DFT results

When PbCd$_{2}$O$_{4}$ in C2/m is calculated with r2SCAN, the lowest optical phonon at the zone centre (negative if imaginary) is 56.54 cm⁻¹.
We ran HSE06 on AlNaFr$_{2}$F$_{6}$ in Fm$\bar{3}$m and found that its volume is 17.2 Å³/atom.
When MgNaSb in P4/nmm is calculated with r2SCAN, the volume is 27.4 Å³/atom. Experimentally, it has a volume of 27.57 Å³/atom (diffraction).
We ran PET-OMat-S (machine-learned potential) on Ga$_{3}$Ba$_{2}$Si in P6/mmm ((11$\bar{2}$0) plane strained biaxially by -3%) and found that its volume is 27.1 Å³/atom.
We ran r2SCAN+rVV10 on cubic MnZrF6 in Fm-3m (-0.5% biaxial strain in the (001) plane) and found that its calculated band gap is 3.28 eV.
When Cd2BeS2Te in I-4m2 is calculated with DD-PBE0, the calculated band gap is 1.55 eV.
When BiScSb$_{2}$Se$_{2}$Te$_{4}$ in Pm is calculated with optB88-vdW, the mean electron effective mass is 0.24 m_e.
When TaWNb2P4 in No. 42 (cell parameters taken from TaWMo2P4) is calculated with PBEsol, the electron-phonon coupling constant λ is 0.180 and the electrons' mean free path at 300 K is 14.32 nm.
When Ba4P2IBr in P2/m is calculated with PBEsol, the shear modulus (Hill average) is 15.56 GPa, the Young's modulus (Hill average) is 39.63 GPa, the Poisson's ratio (Hill average) is 0.273, the longitudinal speed of sound in a polycrystal is 3.317 km/s and the transverse speed of sound in a polycrystal is 1.852 km/s.
When Au2AgZn in P4/mmm is calculated with WC, the volume is 16.3 Å³/atom.
We ran LDA (VWN) on WZrSe$_{4}$ in P2/m (lattice parameters set to ZrTiSe$_{4}$ values) and found that its density of states within about 0.2 eV of the Fermi level is 0.695 states/eV per atom.
We ran PBEsol on InScS$_{2}$ in P6$_{3}$/mmc ((0001) plane strained biaxially by -3%) and found that its calculated smallest direct gap is 1.444 eV.